First-principles data

When MgTe (P63mc) is measured, the volume is 32.42 Å³/atom (diffraction). Calculations on MgTe (space group F-43m) with PBE+D3 yield a V/N of 34 Å^3/atom. Calculations on Ni2ZnSi (space group Fm-3m) with r²SCAN yield a V/N of 11 Å^3/atom. Calculations on MoSi (space group P2_13) (+2.4% biaxial strain in the (110) plane) with r²SCAN+rVV10 yield a V/N of 15 Å^3/atom. Experiment gives Na3P (P63/mmc) a volume of 23.32 Å³/atom (165 K, diffraction). Calculations on hexagonal Na3P (space group P6_3/mmc) with CHGNet 0.3.0 (machine-learned potential) yield a V/N of 24 Å^3/atom. Calculations on MgSiN2 (space group R3m) with MACE-MPA-0+D3(BJ) (machine-learned potential) yield a V/N of 11 Å^3/atom. In the lab, unstrained KLaTiO4 (P4/nmm) shows a volume of 14.20 Å³/atom (298 K, diffraction). With r²SCAN, we obtain for KLaTiO4 (space group P4/nmm) (+1.6% biaxial strain in the (001) plane) a V/N of 14 Å^3/atom. Calculations on Y3Sc4GaN8 (space group Pmmm) with GGA-PBEsol yield a V/N of 12 Å^3/atom. With MACE-MPA-0 (machine-learned potential), we obtain for AuAg7InBi (space group Pm) a V/N of 21 Å^3/atom. With GFN1-xTB (tight binding), we obtain for InGa2P3 (space group Imm2) (at 1 GPa) a V/N of 23 Å^3/atom. Experimentally, RuZr (Pm-3m) has a volume of 17.21 Å³/atom (diffraction). Calculations on B2 RuZr (space group Pm-3m) with DFT-LDA yield a V/N of 17 Å^3/atom. With GGA-PBE, we obtain for GeSiO4 (space group C2) (-3.6% biaxial strain in the (001) plane) a V/N of 15 Å^3/atom. In the lab, BaCl2 (Fm-3m) shows a volume of 32.95 Å³/atom (diffraction). With CHGNet 0.3.0 (machine-learned potential), we obtain for Fe2P-type BaCl2 a V/N of 30 Å^3/atom. Calculations on W2IrNi (space group Pmm2) with MACE-MPA-0 (machine-learned potential) yield a V/N of 14 Å^3/atom. With PET-OMat-S (machine-learned potential), we obtain for AlAgCu2 (space group P2/m) a V/N of 14 Å^3/atom. Calculations on WMo2 (space group Fmmm) (+1.5% biaxial strain in the (001) plane) with SevenNet-l3i5 (machine-learned potential) yield a V/N of 16 Å^3/atom. When Ta2O5 (Pmmm) is measured, the volume is 12.73 Å³/atom (diffraction). Calculations on Ta2O5 (space group Cmmm) with r²SCAN+rVV10 yield a V/N of 14 Å^3/atom. With GGA-PBEsol, we obtain for Ru3Pt (space group Imm2) (+2.25% biaxial strain in the (001) plane) a V/N of 14 Å^3/atom. Calculations on NbCoPb (space group F-43m) with GGA-PBE yield a V/N of 18 Å^3/atom. With rev-vdW-DF2, we obtain for Zr2Si3C3Sn2 (space group P3m1) a V/N of 17 Å^3/atom. With MACE-MPA-0 (machine-learned potential), we obtain for Ba2TiSnO6 (space group Pmm2) a V/N of 14 Å^3/atom. With CHGNet 0.3.0 (machine-learned potential), we obtain for Fe7Pd (space group Cmmm) a V/N of 12 Å^3/atom. When RbTaO3 (C2/m) is measured, the volume is 16.53 Å³/atom (diffraction). Calculations on RbTaO3 (space group Amm2) with GGA-PBE yield a V/N of 14 Å^3/atom. In experiments on PbF2 (Fm-3m), the volume is 18.02 Å³/atom (diffraction). With GGA-PBEsol, we obtain for PbF2 (space group P212121) a V/N of 18 Å^3/atom. Calculations on SnSi3O8 (space group P2/m) (-1.5% uniaxial strain along [001]) with PET-OMAD-S (machine-learned potential) yield a V/N of 9 Å^3/atom.